Computed values

formula, space group, case, theory, calculated widest gap near the Fermi level [eV], calculated gap between filled and empty levels [eV], observed
Ga₂Al₃N₅, I4̄m2, "Sn_{Al} (site 1 of 2), 1/15 substitution", HLE17, 3.003, 0.000, "Ga2Al3N5 (alloy, P63mc): band gap 5.0 eV (film, 10 K, band-edge photoluminescence peak)"